First-principles data

1. cubic zinc telluride, biaxially strained by +2.4% in the (001) plane: PET-OMat-S (machine-learned potential) (remark: without LO-TO splitting) highest zone-center phonon frequency 161 cm-1; vs expt.: unstrained ZnTe (zinc blende, F-43m): highest zone-centre phonon = 177 cm⁻¹ (single crystal, 300 K, off-resonance Raman)
2. Ga3YN4 (Cm): GGA-PBE (remark: without LO-TO splitting) highest zone-center phonon frequency 665 cm-1
3. 2H-CuAlO2 (P63/mmc), -4.5% uniaxial strain along [0001]: optB88-vdW (remark: without LO-TO splitting) highest zone-center phonon frequency 872 cm-1; vs expt.: unstrained CuAlO2 (delafossite, R-3m): highest zone-centre phonon = 767 cm⁻¹ (powder, Raman spectroscopy)
4. ordered Zr₀.₅Ti₀.₅O₂ (P4̄m2, tetragonal): GGA-PBEsol (remark: without LO-TO splitting) highest zone-center phonon frequency 675 cm-1; vs expt.: Zr0.5Ti0.5O2 (zirconium titanate, Zr/Ti disordered, Pbcn): highest zone-centre phonon = 790 cm⁻¹ (powder, Raman spectroscopy)
5. ordered HgSe₀.₅Te₀.₅ (P4̄m2, tetragonal): GGA-PBE (remark: without LO-TO splitting) highest zone-center phonon frequency 135 cm-1
6. ilmenite-type lithium niobate (R3̄, rhombohedral), biaxially strained by -1.2% in the (0001) plane: PET-OMat-S (machine-learned potential) (remark: without LO-TO splitting) highest zone-center phonon frequency 761 cm-1; vs expt.: unstrained LiNbO3 (R-3): highest zone-centre phonon = 738 cm⁻¹ (powder, Raman scattering)
7. B₂NP (P3m1, trigonal), -1% [11̄00] uniaxial strain: MACE-MPA-0 (machine-learned potential) (remark: without LO-TO splitting) highest zone-center phonon frequency 734 cm-1
8. CsCl-type LaZn, biaxially strained by -3% in the (111) plane: PET-OMAD-S (machine-learned potential) (remark: without LO-TO splitting) highest zone-center phonon frequency 140 cm-1
9. AuNaTe (Cmcm, orthorhombic), keeping the AgAuTe lattice: PET-OMat-S (machine-learned potential) (remark: without LO-TO splitting) highest zone-center phonon frequency 132 cm-1
10. In7As6Sb (I-4m2): PET-OMAD-S (machine-learned potential) (remark: without LO-TO splitting) highest zone-center phonon frequency 220 cm-1
11. ordered GaAs₀.₅Sb₀.₅ (P3m1, trigonal): MACE-MPA-0 (machine-learned potential) (remark: without LO-TO splitting) highest zone-center phonon frequency 228 cm-1
12. GaHgInTe₄ (I4̄, tetragonal), biaxially strained by +0.75% in the (001) plane: PET-OMAD-S (machine-learned potential) (remark: without LO-TO splitting) highest zone-center phonon frequency 200 cm-1
13. L10 AuCu (P4/mmm, tetragonal), +1% equibiaxial strain in (001), other strain components zero: DFT-LDA (remark: without LO-TO splitting) highest zone-center phonon frequency 200 cm-1
14. PtS₄Ti (P2/m, monoclinic), at a pressure of 4.5 GPa: PBE+D3(BJ) (remark: without LO-TO splitting) highest zone-center phonon frequency 365 cm-1
15. stishovite (SiO2) (P42/mnm), +3.6% shear strain between [001] and [100]: GGA-PBE (remark: without LO-TO splitting) highest zone-center phonon frequency 907 cm-1; vs expt.: unstrained SiO2 (P42/mnm): highest zone-centre phonon = 966.2 cm⁻¹ (Raman)
16. Ga2PAs (P3m1), +1.5% shear strain between [11-20] and [1-100]: GFN1-xTB (tight binding) (remark: without LO-TO splitting) highest zone-center phonon frequency 301 cm-1
17. Cl₃CsCu₂ (Cmcm, orthorhombic): PET-OMat-S (machine-learned potential) (remark: without LO-TO splitting) highest zone-center phonon frequency 279 cm-1
18. ordered TiW₀.₅Mo₀.₅Al₆ (P4/mmm, tetragonal): EAM (force field) (remark: doubtful: it relaxed to a cell whose proportions differ from the given one's by over 8%; without LO-TO splitting) highest zone-center phonon frequency 283 cm-1
19. TaAs (tantalum arsenide) (P6̄m2, hexagonal), biaxially strained by +1.5% in the (0001) plane: optB88-vdW (remark: without LO-TO splitting) highest zone-center phonon frequency 238 cm-1; vs expt.: unstrained TaAs (non-centrosymmetric body-centred tetragonal, I41md): highest zone-centre phonon = 260.9 cm⁻¹ (single crystal, 300 K, polarized Raman scattering)
20. ordered Hf₀.₅Zr₀.₅O₂, free-standing 2D crystal, +2% in-plane uniaxial strain perpendicular to the shortest lattice vector, other dimensions fixed: PET-MAD-S 1.6 (machine-learned potential) (remark: without LO-TO splitting) highest zone-center phonon frequency 643 cm-1
21. Br₈SbTa (P2/m, monoclinic): PET-OMat-S+D3(BJ) (machine-learned potential) (remark: without LO-TO splitting) highest zone-center phonon frequency 248 cm-1
22. AsSbSeTe₂ (R3m, rhombohedral): PBE+D3(BJ) (remark: without LO-TO splitting) highest zone-center phonon frequency 198 cm-1
23. Sb₂Se₂Te (R3m, rhombohedral), biaxially strained by -2% in the (0001) plane: PBE+D3(BJ) (remark: without LO-TO splitting) highest zone-center phonon frequency 198 cm-1
24. Al₂BGaN₄ (Pm, monoclinic): PET-OMat-S (machine-learned potential) (remark: without LO-TO splitting) highest zone-center phonon frequency 887 cm-1
25. SrFe2TiO6 (P4/mmm): rigid-ion Morse (force field) (remark: without LO-TO splitting) highest zone-center phonon frequency 854 cm-1
26. LiRh (P6̄m2, hexagonal), biaxially strained by -2% in the (0001) plane: SevenNet-l3i5 (machine-learned potential) (remark: without LO-TO splitting) highest zone-center phonon frequency 363 cm-1
27. pyrite-type PtP2 (Pa-3): GGA-PBE (remark: without LO-TO splitting) highest zone-center phonon frequency 491 cm-1
28. Al₄CuIr (I422, tetragonal): PET-OMat-S (machine-learned potential) (remark: without LO-TO splitting) highest zone-center phonon frequency 329 cm-1
29. ordered InP₀.₅Sb₀.₅ (P3m1, trigonal), at a pressure of 3 GPa: GGA-PBE (remark: without LO-TO splitting) highest zone-center phonon frequency 301 cm-1
30. Br₄CaCd (P2/m, monoclinic), -3% [001] uniaxial strain: PBE+D3(BJ) (remark: without LO-TO splitting) highest zone-center phonon frequency 223 cm-1
31. IrSn₂ (Fm3̄m, cubic): DFT-LDA (remark: without LO-TO splitting) highest zone-center phonon frequency 154 cm-1
32. AlB2-type tungsten diboride: GGA-PBEsol (remark: without LO-TO splitting) highest zone-center phonon frequency 861 cm-1